Simulation summary

compound & symmetry & case & experiment & theory & remark & result \\
\hline
δ-AlO2H & No. 31 & - & - & DFT-PBE & - & elastic constant C33 306 GPa; elastic constant C44 149 GPa; elastic constant C66 116 GPa \\
siderite (FeCO3) & No. 167 & - & volume = 9.76 Å³/atom (diffraction) & revTPSS & - & volume 9.7 Å³ per atom \\
Mg10Si3O18H4 & No. 34 & - & Mg10Si3O18H4 (superhydrous B, Pnnm): shear modulus = 96.99 GPa (Hill average of single-crystal elastic constants), Poisson's ratio = 0.24 (Hill average of single-crystal elastic constants) & PBE0 & - & isotropic shear modulus 97.0 GPa; isotropic Young's modulus 240 GPa; isotropic Poisson's ratio 0.235; elastic constant C11 278 GPa; elastic constant C12 68.7 GPa; elastic constant C13 96.3 GPa \\
skutterudite IrAs3 & - & - & a = 8.467 Å & revTPSS & - & lattice constant a 8.490 Å \\
kagome-staircase V2Ni3O8 & - & - & bulk modulus = 139 GPa (orthorhombic kagome staircase, 298 K, third-order Birch-Murnaghan fit, synchrotron X-ray diffraction) & HSE06+D3 & D3 may have made this false & bulk modulus 154 GPa \\
cubic perovskite CoRbF3 & - & geometry: r2SCAN+U & refractive index = 1.511 (at 589 nm) & r2SCAN+U with independent particles and HSE06's gap, at long wavelengths & - & refractive index 1.54; birefringence 0.00117 \\
SrGa2S4 & Fddd & - & - & r2SCAN0 & - & theoretical least direct gap 4.94 eV \\
orthorhombic CdCu2GeS4 & - & - & volume = 19.85 Å³/atom (diffraction) & SCAN & - & volume 19.7 Å³ per atom \\
B2 CsI & - & - & longitudinal speed of sound = 2.212 km/s (CsCl structure, polycrystal, derived from elastic constants and density, VRH average), transverse speed of sound = 1.276 km/s (CsCl type, 286 K, Hill average from single-crystal constants, ultrasonic pulse), Debye temperature = 116.4 K (CsCl type, 286 K, from elastic constants, Hill average of single-crystal elastic constants, ultrasonic pulse) & revTPSS & - & longitudinal speed of sound 2.10 km/s; transverse speed of sound 1.25 km/s; Debye temperature 112 K \\
ceria (CeO2) & No. 225 & - & zone-centre LO phonon = 585 cm⁻¹ (fluorite) & RPBE & - & highest phonon at Γ with LO-TO splitting 494 cm⁻¹; LO phonon at Γ 494 cm⁻¹ \\
LiZnP & F-43m & - & volume = 16.08 Å³/atom (diffraction) & DFT-PBEsol & - & volume 15.2 Å³ per atom \\
isoferroplatinum (Pt3Fe) & - & - & volume = 14.42 Å³/atom (diffraction) & OFR2 & - & volume 14.4 Å³ per atom \\
L12 AlNi3 & - & - & a = 3.577 Å (L1_2, powder, 298 K, annealed, X-ray diffraction) & revPBE+D3 & - & lattice constant a 3.506 Å \\
cubic SnTe & - & - & C44 = 11.72 GPa (298 K) & vdW-DF-cx & - & elastic constant C33 137 GPa; elastic constant C44 16.2 GPa; elastic constant C66 16.2 GPa \\
Ga4BaSe7 & No. 7 & - & volume = 26.01 Å³/atom (93 K, diffraction) & BLYP & - & volume 30.3 Å³ per atom \\
zircon-type LuPO4 & No. 141 & - & C33 = 382 GPa (Brillouin scattering), C44 = 84.6 GPa (Brillouin scattering), C66 = 21.7 GPa (Brillouin scattering) & rev-vdW-DF2 & - & elastic constant C33 375 GPa; elastic constant C44 81.7 GPa; elastic constant C66 22.5 GPa \\
RhTi & No. 123 & - & - & revPBE+D3 & - & net moment 0.00 μB per atom \\
Tl2Te3 & No. 9 & cell and ions relaxed in r2SCAN+rVV10 & Tl2Te3 (C2/c): band gap = 0.7 eV & LC-ωPBE & - & theoretical band gap 4.33 eV \\
FeB-type MnB & No. 62 & - & a = 5.56, b = 2.977, c = 4.145 Å (diffraction, on the paper's own axes) & DFT-HSE06 & - & lattice constant a 5.875 Å; lattice constant b 2.956 Å; lattice constant c 4.297 Å \\
B2 IrSc & No. 221 & - & a = 3.205 Å (CsCl type) & DFT-PBE & - & lattice constant a 3.229 Å \\
CrS & No. 15 & - & ordered moment = 3.4 μB (for Cr, 77 K) & RPBE & - & spin moment of Cr 3.17 μB \\
B2 YRh & Pm-3m & - & - & vdW-DF-cx & - & spin moment of Rh 0.00 μB \\
CeSi & No. 62 & - & saturation moment per atom = 0.875 μB (orthorhombic FeB-type, single crystal) & vdW-DF3-opt2 & - & net moment 0.39 μB per atom \\
CsSbS2 & P21/c & - & - & r2SCAN, corrected for spin-orbit coupling & - & energy of formation -0.87 eV per atom \\